Computed values

Calculations on orthorhombic CrNb5 (space group Cmmm) (P = 10 GPa) with PBEsol yield a density of states within about 0.2 eV of the Fermi level of 1.209 states/eV per atom. Calculations on cubic InSnAu2 (space group Fm-3m) with rMS-RPBEl yield a density of states within about 0.2 eV of the Fermi level of 0.430 states/eV per atom and a mean Fermi velocity of 12.99 10⁵ m/s. Calculations on trigonal Al2Fe7 (space group P-3m1) (P = 9 GPa) with r2SCAN yield a density of states within about 0.2 eV of the Fermi level of 0.487 states/eV per atom, a spin polarisation near the Fermi level of -33.89 % and a largest spin moment on one atom of 2.578 μB. With OFR2, we obtain for MgPt5P (space group P4/mmm) a density of states within about 0.2 eV of the Fermi level of 0.424 states/eV per atom. Calculations on rhombohedral Nb2B (space group R-3m) with vdW-DF3-opt2 yield a density of states within about 0.2 eV of the Fermi level of 1.024 states/eV per atom. With PBEsol, we obtain for La3Cd2 (space group I4/mmm) a density of states within about 0.2 eV of the Fermi level of 1.138 states/eV per atom. Calculations on orthorhombic CuIr3 (space group Pmmm) with HSE06 yield a density of states within about 0.2 eV of the Fermi level of 0.643 states/eV per atom and a mean Fermi velocity of 5.282 10⁵ m/s. With HSE06, we obtain for tetragonal Mn2As (space group P4/nmm) a density of states within about 0.2 eV of the Fermi level of 0.200 states/eV per atom, a spin polarisation near the Fermi level of -18.20 % and a largest spin moment on one atom of 4.446 μB. Measurements on it find an ordered moment of 3.5 μB (for Mn, neutron powder diffraction). With r²SCAN+rVV10, we obtain for orthorhombic AlGaMg6 (space group Amm2) (remark: doubtful) a density of states within about 0.2 eV of the Fermi level of 0.451 states/eV per atom. Calculations on hexagonal MgB2 (applied [1-100]–[11-20] shear of +3%) with LDA yield a density of states within about 0.2 eV of the Fermi level of 0.234 states/eV per atom and a mean Fermi velocity of 8.337 10⁵ m/s. Calculations on AlB2-type HfB2 (uniaxial [11-20] strain of -3%) with TPSS yield a density of states within about 0.2 eV of the Fermi level of 0.090 states/eV per atom, an energy relative to the unstrained cell of 17.14 meV/atom and a uniaxial stress, positive in tension of -18.99 GPa. With r²SCAN+SOC, we obtain for tetragonal Pt2MoW (space group I4/mmm) a density of states within about 0.2 eV of the Fermi level of 0.698 states/eV per atom and a mean Fermi velocity of 3.766 10⁵ m/s. With vdW-DF2, we obtain for Y4ZrCu (space group P4/mmm) (on the lattice of Sc4ZrCu) a density of states within about 0.2 eV of the Fermi level of 1.105 states/eV per atom. With HSE06, we obtain for hexagonal Ti4AsSiN2 (space group P-6m2) a density of states within about 0.2 eV of the Fermi level of 0.363 states/eV per atom, a shear modulus (Hill average) of 106.3 GPa, a Young's modulus (Hill average) of 270.6 GPa, an elastic constant C11 of 284.3 GPa, an elastic constant C12 of 141.0 GPa and an elastic constant C13 of 141.9 GPa. With HSE06, we obtain for tetragonal CuZr2As4 (space group P-4m2) (+1.5% biaxial strain in (001), no Poisson relaxation) a density of states within about 0.2 eV of the Fermi level of 0.166 states/eV per atom, an energy relative to the unstrained cell of 7.427 meV/atom and a mean in-plane stress, positive in tension of 4.132 GPa. Calculations on HfAu5Al4 (space group P4/mmm) (on the lattice of HfIr5Al4) with r²SCAN+SOC yield a density of states within about 0.2 eV of the Fermi level of 0.337 states/eV per atom.